Q: What does PBEsol give for hexagonal molybdenum phosphide ((0001) biaxial strain, ε = +1.2%)?
A: The volume is 14.4 Å³ per atom.
Experiment gives unstrained MoP (P-6m2) a volume of 14.35 Å³/atom (diffraction).

Task: estimate the MACE-MPA-0 (machine-learned potential) result for IrRu5 (No. 155) (-2% axial strain in the [11-20] direction).
Answer: volume 13.8 Å³ per atom

Q: What does PBE+D3(BJ) give for In2SeS (P-6m2)?
A: The volume is 27.8 Å³ per atom.

Task: estimate the SCC-DFTB (tight binding) result for open-framework silicon (Si24) ((001) biaxial strain, ε = -2.25%).
Answer: volume 21.3 Å³ per atom
In experiments on unstrained Si (Fd-3m), the volume is 20.02 Å³/atom (298 K, diffraction).